## CuMgMo2N3 (Pm)
r2SCAN results
mean atomic volume: 10.2 A^3/atom

## LiTiO₂ (Cm)
r2SCAN results
heat of formation: -2.85 eV atom⁻¹

## TbMnMo₅S₈ (P1)
r2SCAN results
heat of formation: -1.03 eV atom⁻¹

## MnTe (F-43m), (100) surface
r²SCAN+rVV10 results
remark: may be polar
E_surf: 1.52 J m⁻²

## Mn2FeS3 (I-4m2)
r2SCAN results
largest atom-resolved magnetic moment: 4.10 μ_B
net magnetization: 0.00 T
FM stabilisation energy against the most favourable competing order: -220 meV per magnetic atom

## Ba2MgMoO6 (Fm-3m)
DD-r²SCANH with spin-orbit coupling results
calculated energy gap: 4.21 eV
measured: band gap = 2.7 eV (powder, diffuse reflectance)

## YAl₃N₄ (Pca2₁)
r2SCAN results
mean atomic volume: 11.7 A^3/atom

## ZrMnP2S (I4/mmm)
r²SCAN+rVV10 results
density ρ: 4.92 g/cm³
energy above the lowest-energy combination of other phases: 182 meV per atom
energy of cohesion: 4.88 eV atom⁻¹
density of states at the Fermi energy: 0.37 per eV per atom